Calculated properties

Crystal & Symmetry & System & Functional & Remark & Result & experiment \\
\hline
(001) Rh$_2$AsSb surface & P2$_1$/c & 14.4 Å thick layer & r²SCAN+SOC & doubtful: it includes the strain energy of another functional's geometry & surface energy per unit area 1.4 J/m^2 & - \\
(010) LaPdZn$_2$Si surface & Imm2 & 8.6 Å thick layer & r²SCAN+SOC & - & vacuum work function 3.5 eV & - \\
RuCu5 & C2/m & (100) surface, 11.5 Å film & optB88-vdW & - & DOS within ~0.2 eV of E$_F$ 0.514 states/eV per atom & - \\
ZnSnO3 & R32 & neutral Sn interstitial, 40-atom cell & DD-r²SCANH & doubtful & calculated widest DOS gap near the Fermi level E$_F$ 2.215 eV & undoped ZnSnO3 (R-3): optical gap = 3.7 eV (at an unstated temperature, by optical absorption) \\
GaAl$_5$PAs$_5$ & R3 & neutral Al vacancy defect (site 3 of 3), 24 atoms per supercell, pure elements as reference & vdW-DF2 & - & ΔE$_f$ 3.9 eV & - \\
(001) Pd$_5$Al$_2$ surface & C2/c & 10.7 Å thick layer & r2SCAN & - & mean distance to the closest neighbouring atom 2.471 Å; distance between the top and bottom atomic planes of the slab 9.649 Å; shortest interatomic distance d$_{min}$ 2.371 Å & - \\
Ni$_6$AuZn$_5$ & P2/m & neutral Zn vacancy defect (next to 2 Au, 8 Ni and 2 Zn), calculated in a cell of 24 atoms & r2SCAN & - & DOS within ~0.4 eV of E$_F$ 0.588 states/eV per atom & - \\
USbTe & P4/nmm & - & PBEsol & - & cell volume per atom 27 Å³ per atom & volume = 28.15 Å³/atom (diffraction) \\
Zr$_3$O$_2$ & R$\bar{3}$c & - & r2SCAN & - & cell volume per atom 14 Å³ per atom & - \\
CrPO$_5$ & P4/n & 2D form, number of layers: 2 & rVV10 & - & cleaving energy 0.5 J/m^2 & - \\
B$_8$N$_3$P$_4$As & Pmm2 & Al at the B position (site 1 of 6), 1 out of 32 & HSE06 & - & calculated widest DOS gap near the Fermi level E$_F$ 0.598 eV; calculated gap between the highest occupied and lowest unoccupied levels 0.598 eV & - \\
3R-silver indium oxide & - & - & HSE06 & - & calculated widest DOS gap near the Fermi level E$_F$ 1.618 eV; calculated gap between the highest occupied and lowest unoccupied levels 1.618 eV & band gap = 1.92 eV (α, delafossite) \\
Ba$_2$YbReO$_6$ & Fm$\bar{3}$m & N at the O position, 1 out of 24 & r2SCAN & doubtful: the run may have ended in a false, metastable or unconverged electronic or spin state & DOS within ~0.4 eV of E$_F$ 0.934 states/eV per atom & - \\
BiSbSeTe$_2$ & Cm & - & rVV10 & - & Voigt–Reuss–Hill shear modulus 19.95 GPa; Young's modulus (Voigt–Reuss–Hill average) 50.22 GPa; Poisson's ratio (Voigt–Reuss–Hill average) 0.259 & - \\
Ti$_3$NbZn$_8$ & P3m1 & Al at the Zn position (site 1 of 4), 1 out of 24 & MACE-MPA-0 (machine-learned potential) & - & substitution energy E$_{sub}$ -0.4 eV & - \\
(110) Ag$_3$Cu$_2$ surface & P4/mmm & 8.0 Å thick layer & HSE06 & - & DOS within ~0.2 eV of E$_F$ 0.257 states/eV per atom & - \\
ZrPtZnIn & F-43m & (110) surface, 6.9 Å film & r2SCAN & - & surface energy per unit area 1.1 J/m^2 & - \\
Ti6CN3 & P21/m & - & LDA & - & DOS within ~0.4 eV of E$_F$ 0.494 states/eV per atom & - \\
InGa2P3 & P-4m2 & neutral H interstitial, 24-atom cell & HSE06 & doubtful: a missing or small moment may come from starting with too little spin, or none & calculated widest DOS gap near the Fermi level E$_F$ 1.099 eV & - \\
Sc$_3$Pd$_2$Ni & P$\bar{3}$m1 & - & SevenNet-0 (machine-learned potential) & without LO-TO splitting & highest optical phonon frequency at Γ 187 cm⁻¹ & - \\
(010) Cd$_5$S$_2$SeTe$_2$ surface & Cm & 8.7 Å thick layer & MACE-MPA-0 (machine-learned potential) & - & surface energy per unit area 0.2 J/m^2 & - \\
(110) LaPtAs surface & I4$_1$md & 5.9 Å thick layer & PET-OMat-S (machine-learned potential) & - & surface energy per unit area 0.8 J/m^2 & - \\
CoPdNi$_2$ & I$\bar{4}$m2 & neutral antisite Ni on the Co sublattice, calculated in a cell of 32 atoms & PBEsol & - & DOS within ~0.4 eV of E$_F$ 1.333 states/eV per atom; spin polarization around the Fermi energy -63.11 %; total spin moment m$_s$ of the cell 25.91 μ_B; largest local magnetic moment (spin contribution) 1.870 μ_B & - \\
GaAlAs2 & P3m1 & neutral Al vacancy (site 3 of 3), 36-atom cell, from the pure elements & PBEsol & doubtful & ΔE$_f$ 3.7 eV & - \\